Simulation summary

[DFT (LDA)] GeSi₃C₃Sn (space group Cm, #8), neutral Si(Ge) defect, 32-site supercell, all Δμ = 0 relative to the elemental phases (remark: doubtful: it includes the strain energy of another functional's geometry): ΔEf = -0.1 eV
[DFT (r2SCAN)] gamma′-Cu₃Al, (100) surface plane, 6.3 Å slab: N(E) within ~0.2 eV of EF = 0.408 states/eV per atom
[vdW-DF-C09] Cu3Au-type Pt₃Cd, (111) surface plane, 11.5 Å slab: N(E) within ~0.2 eV of EF = 1.001 states/eV per atom
[DFT (PBE)] ZrTi₂N₃ (space group P3̄m1, #164), Sn(Zr) defect, substituted fraction x = 1/4: N(E) within ~0.4 eV of EF = 0.399 states/eV per atom
[optB86b-vdW] MoFe₂B₄ (space group Immm, #71), (001) surface plane, 6.3 Å slab: magnetic moment per atom = 0.4 Bohr magnetons per atom
[DFT (PBE)] Ag₂PdO₂ (space group Immm, #71), (010) surface plane, 6.8 Å slab: work function Φ = 5.0 eV
[DFT (PBEsol)] C15 HfZn₂: N(E) within ~0.4 eV of EF = 0.925 states/eV per atom
[DFT (LDA)] ordered CdS₀.₇₅Te₀.₂₅ (space group Pmm2, #25): calculated VBM–CBM gap = 0.3 eV
[DFT (LDA)] Fe3Ni2 (space group R-3m), (0001) surface, 8.2 Å film: N(E) within ~0.2 eV of EF = 1.445 states/eV per atom, spin polarisation near the Fermi level = -70.59 %, largest atomic spin magnetic moment = 3.133 μB
[DFT (LDA)] ScGa3Al2N6 (space group P3m1), neutral N vacancy (site 6 of 6), 36-atom cell (remark: doubtful: the moment doesn't fit the electron count, so bands are partly filled on this k-mesh): net spin magnetization integrated over the cell = 0.671 μB, largest atomic spin magnetic moment = 0.035 μB
[DFT (LDA)] ThPt₂Si₂ (space group P4/nmm, #129): N(E) within ~0.2 eV of EF = 0.333 states/eV per atom
[RPBE] NiCuAl (space group P3m1, #156), neutral Ni(Cu) defect, 27-site supercell, all Δμ = 0 relative to the elemental phases (remark: doubtful: it includes the strain energy of another functional's geometry): ΔEf = -0.4 eV
[DFT (r2SCAN)] Mn₃AlC (space group Pm3̄m, #221) (remark: doubtful: the k-mesh, or the interpolation on it, may be too coarse): N(E) within ~0.4 eV of EF = 0.520 states/eV per atom, spin polarisation near the Fermi level = -35.64 %
[DFT (LDA)] Ti₂CO (space group R3̄m, #166), (112̄0) surface plane, 7.5 Å slab: N(E) within ~0.2 eV of EF = 0.457 states/eV per atom
[DFT (LDA)] MnGaGe (space group P4/nmm, #129): magnetic moment per atom = 0.6 Bohr magnetons per atom; vs lab value: saturation moment per atom = 0.553 μB (Cu2Sb type)
[RPBE] IrCoAl2 (space group Fm-3m), (110) surface, 4.1 Å film: N(E) within ~0.2 eV of EF = 1.121 states/eV per atom
[DFT (PBEsol)] ordered In₀.₅Al₀.₅N (space group P3m1, #156), neutral Nᵢ defect, 36-site supercell, all Δμ = 0 relative to the elemental phases: ΔEf = 2.9 eV
[DFT (PBE)] ordered Ge₀.₂₅Si₀.₇₅ (space group R3m, #160), neutral V(Si) defect (site 3 of 6), 32 atoms per supercell (remark: doubtful: the cell, or its vacuum, may be too small for this result): calculated largest Eg near the Fermi energy = 0.201 eV, calculated occupied-unoccupied gap = 0.201 eV
[HSE06@PBE] InGaAlN₃ (space group P2₁, #4), (001) surface plane, 4.9 Å slab: E_vac − E_CBM = 4.1 eV
[DFT (PBEsol)] double perovskite Cs₂AgInF₆: cell volume per atom = 18 Å^3/atom
[MACE-MPA-0 (machine-learned potential)] Ta₂NbCN₂ (space group P3m1, #156): cell volume per atom = 11 Å^3/atom
[DFT (PBE)] ordered Mg₀.₅Zn₀.₅O (space group P3m1, #156), (112̄0) surface plane, 9.9 Å slab: surface formation energy = 1.1 J m⁻²
[DFT (r2SCAN)] pyrite-type PtBi2 (space group Pa-3): N(E) within ~0.4 eV of EF = 0.314 states/eV per atom
[HSEsol] YSc7In4N12 (space group I4mm) (remark: doubtful: it includes the strain energy of another functional's geometry): formation energy referenced to the P4/mmm phases of Sc₂InN₃ and Y₂InN₃ = 15.86 meV/atom
[DFT (PBEsol)] InScO₃ (space group R3c, #161), (112̄0) surface plane, 8.1 Å slab: surface formation energy = 1.4 J m⁻²
[DFT (r2SCAN)] PtNi₂Cu₂Al₅ (space group P3m1, #156), neutral Niᵢ defect, 30 atoms per supercell: N(E) within ~0.4 eV of EF = 0.311 states/eV per atom
[PET-OMat-S (machine-learned potential)] InGa4As5 (space group R3m): elastic stiffness constant C44 = 29.65 GPa
[B3LYP] ordered Ga₀.₂Al₀.₈N (space group R3m, #160): calculated largest Eg near the Fermi energy = 4.811 eV, calculated occupied-unoccupied gap = 4.811 eV
[PET-MAD-S 1.6 (machine-learned potential)] La₂Bi (space group I4/mmm, #139), Hf(La) defect (5-fold site), substituted fraction x = 1/20: energy of substitution = 2.5 eV
[DFT (r2SCAN)] ZnO (space group F-43m), (110) surface, 6.4 Å film: surface formation energy = 1.1 J m⁻²
[DFT (PBEsol)] CdCu2SiSe4 (space group Pmn21): E_form = -0.4 eV/atom
[HSE03] tetradymite-type Sb₂SeTe₂, sheet, 1 ML: calculated direct band gap = 1.157 eV; vs lab value: bulk Sb2SeTe2 (R-3m): band gap = 0.34 eV (296 K, optical transmission)